{"compound": "In4SrBaSb4", "space_group": "#164", "method": "PBE", "volume [Å³ per atom]": 36.0}
{"compound": "Ti2ZrPb3O9", "space_group": "#25", "method": "vdW-DF-C09", "remark": "doubtful", "mean electron effective mass [electron masses]": 0.86}
{"compound": "CrMoN2", "space_group": "P3m1", "system": "P3m1 order with 19% unlike pairs", "method": "MACE-MPA-0 (machine-learned potential)", "formation energy [eV per atom]": -0.42}
{"compound": "SnPb4S3Se2", "space_group": "#107", "system": "+1% uniaxial strain along [100]", "method": "PET-OMat-S (machine-learned potential)", "energy relative to the unstrained cell [meV/atom]": 0.427, "uniaxial stress, positive in tension [GPa]": 0.477}
{"compound": "cubic SrTiO3", "space_group": "Pm-3m", "method": "PBEsol", "shear modulus (Hill average) [GPa]": 118.5, "Young's modulus (Hill average) [GPa]": 292.6, "elastic constant C11 [GPa]": 346.1, "elastic constant C12 [GPa]": 102.6, "elastic constant C44 [GPa]": 116.3, "experimental value": "shear modulus 117 GPa (cubic perovskite), Young's modulus 285 GPa, C11 316 GPa (cubic perovskite), C12 105 GPa (cubic), C44 127 GPa (cubic)"}
{"compound": "AlGaSb2", "space_group": "P3m1", "method": "HSE06@PBE", "calculated smallest direct gap [eV]": 0.838}
{"compound": "LiAuTe", "space_group": "Cmcm", "method": "PBEsol", "volume [Å³ per atom]": 22.7}
{"compound": "yavapaiite-type SnBaP2O8", "system": "-3% uniaxial strain along [010]", "method": "vdW-DF-C09", "volume [Å³ per atom]": 13.6, "experimental value": "unstrained SnBaP2O8 (C2/m): volume 14.13 Å³/atom (293 K, diffraction)"}